LDA gives hexagonal MoPI [P-6m2, no. 187] a net magnetization of 0.33 μB/atom.

PBE+D3(BJ) gives InTeI [P21/c] (on the lattice of AuTeI) an electron effective mass m* of 0.41 m_e.

GGA-PBEsol predicts that orthorhombic AuNi3 [Imm2, no. 44] (+1% equibiaxial strain in (010)) has a density of states N(E) averaged over approximately EF ± 0.2 eV of 1.717 states/eV per atom, an avg. Fermi velocity vF of 1.715 10⁵ m/s, a spin polarisation of the electronic states near the Fermi level of -76.34 %, a largest atomic spin magnetic moment of 0.564 Bohr magnetons, a strain energy of 2.854 meV per atom and a mean biaxial stress (tension positive) of 3.387 GPa.

WC gives cubic CoCs3F6 [Fm-3m, no. 225] (remark: not the ground state) a largest atomic spin magnetic moment of 3.112 Bohr magnetons.

In experiments on AlN (F-43m), the highest zone-centre phonon is 646 cm⁻¹ (film, infrared spectroscopic ellipsometry). GGA-PBEsol gives AlN [Fm-3m] (-1% uniaxial strain along [111]) (remark: without LO-TO splitting) a maximum zone-center phonon frequency (no LO-TO splitting) of 476 1/cm.

LAK gives orthorhombic Na2ZnSiO4 (sodium zinc orthosilicate) [C2221, no. 20] (remark: doubtful) a hole eff. mass (directional harmonic avg.) of 2.971 m_e.

Experiment gives Ga2O3 (C2/m) a volume of 10.44 Å³/atom (273 K, diffraction). MACE-MPA-0 (machine-learned potential) gives α-Ga2O3 [R-3c] a volume per atom of 10.0 Å³/atom.

PET-OMAD-S (machine-learned potential) predicts that hexagonal TiGe [P63/mmc, no. 194] (wurtzite-type initial configuration) has a volume per atom of 20.9 Å³/atom.

r²SCAN gives monoclinic TiSiN2O [Cc, no. 9] (remark: doubtful) a hole eff. mass (directional harmonic avg.) of 2.491 m_e.

HSE03 predicts that tetragonal Pb3Mg2Se5 [I4/mmm, no. 139] has a calculated minimum direct band gap of 1.026 eV.

GGA-PBE gives cubic GaTlCs2Cl6 [Fm-3m, no. 225] a volume per atom of 33.3 Å³/atom.

PET-MAD-S 1.6 (machine-learned potential) predicts that orthorhombic Ni2MnGe2 [Cmcm, no. 63] (-2% equibiaxial strain in (100)) has a volume per atom of 13.3 Å³/atom.

GGA-PBE predicts that MoIrSiGe [Pmm2] (at 3 GPa) has a density of states N(E) averaged over approximately EF ± 0.4 eV of 0.553 states/eV per atom.

PBE+D4 predicts that rhombohedral Al2Se3 (aluminium selenide) [R3, no. 146] (+1.5% equibiaxial strain in (0001)) has an electron effective mass m* of 0.18 m_e.

GGA-PBE predicts that monoclinic CoFe3B4 [Pm, no. 6] (-0.75% equibiaxial strain in (001)) has a net magnetization of 0.44 μB/atom.

HSE06@PBE gives monoclinic LiCsH4SO5 [Cm, no. 8] (+1.5% equibiaxial strain in (001)) a calculated band gap Eg of 5.57 eV.

rev-vdW-DF2 gives a two-dimensional structure of Cu2WS4 (copper tungsten sulfide) (biaxially strained in plane by +2%) (remark: without LO-TO splitting) a maximum zone-center phonon frequency (no LO-TO splitting) of 441 1/cm.

GGA-PBEsol predicts that Ta2IrAl [Pmmm] has a volumetric mass density of 15.21 g/cm^3, an average nearest-neighbor distance ⟨dNN⟩ of 2.736 Å, a length of lattice vector a of 2.846 Å, a b of 4.046 Å, a length of lattice vector c of 5.509 Å and a mean Ir-site bond distance (CN = 12) of 2.815 Å.

Experiment gives Rb2TeCl6 (Fm-3m) an optical gap of 2.38 eV (300 K, diffuse reflectance). PBE0@PBE gives vacancy-ordered double perovskite rubidium hexachlorotellurate(IV) a calculated band gap Eg of 4.13 eV.

r²SCAN gives rhombohedral TaSi4C2Ge3 [R3m, no. 160] (remark: doubtful: it includes the strain energy of another functional's geometry) a formation energy of 0.32 eV per atom.

r²SCAN+rVV10 gives VReS4 [P-6m2] (at 2 GPa) a density of states N(E) averaged over approximately EF ± 0.2 eV of 0.895 states/eV per atom.

MACE-MPA-0 (machine-learned potential) predicts that orthorhombic SnPbS2 [Pmm2, no. 25] (remark: without LO-TO splitting) has a maximum zone-center phonon frequency (no LO-TO splitting) of 138 1/cm.

r²SCAN gives tetragonal V2MnK2O7 [P-421m, no. 113] a largest atomic spin magnetic moment of 4.430 Bohr magnetons.

GGA-PBEsol gives HfTaO4 [I-4m2] (at 12 GPa) a volume per atom of 12.1 Å³/atom.